Simulation summary

PBEsol run on HgZnTe₂ in P3m1, #156, +1% [0001] uniaxial strain finished: calculated bandgap = 0.0 eV
GW (G₀W₀@PBE) run on Sn₂ZrS₆ in P3̄m1, #164 finished: calculated minimum vertical band gap = 2.428 eV
r2SCAN run on PtTe2, sheet finished: hole effective mass (harmonic mean over directions) = 0.468 m_0, average two-dimensional elastic modulus E2D = 69.00 N/m
GFN1-xTB (tight binding) run on elemental silicon (Si) in C2/m, #12, +0.8% isotropic strain within the (001) plane finished: average volume per atom = 23 Å^3/atom [measured: unstrained Si (Fd-3m): volume = 20.02 Å³/atom (300 K, diffraction)]
PBEsol run on TaNbMo₂Co₈ in P3m1, #156 (remark: doubtful) finished: net magnetic moment μ = 0.1 Bohr magnetons per atom
PBE run on lanthanum lutetium oxide (LaLuO₃) in P3m1, #156, 16 GPa finished: calculated bandgap = 4.3 eV [measured: LaLuO3 (perovskite, Pnma) at ambient pressure: optical gap = 5.6 eV]
MACE-MPA-0 (machine-learned potential) run on Au₄PbSnP₄ in Amm2, #38, -0.75% isotropic strain within the (001) plane finished: strain energy per atom = 1.072 meV atom⁻¹, average of the two in-plane principal stresses (tension taken as positive) = -1.079 GPa
AM05 run on dicopper oxide (Cu₂O) in Pn3̄m, #224, +1.2% isotropic strain within the (001) plane (remark: without LO-TO splitting) finished: highest Γ-point phonon frequency = 659 cm⁻¹ [measured: unstrained Cu2O (cuprite, Pn-3m): highest zone-centre phonon = 605 cm⁻¹ (single crystal, infrared reflectance with Kramers-Kronig transformation)]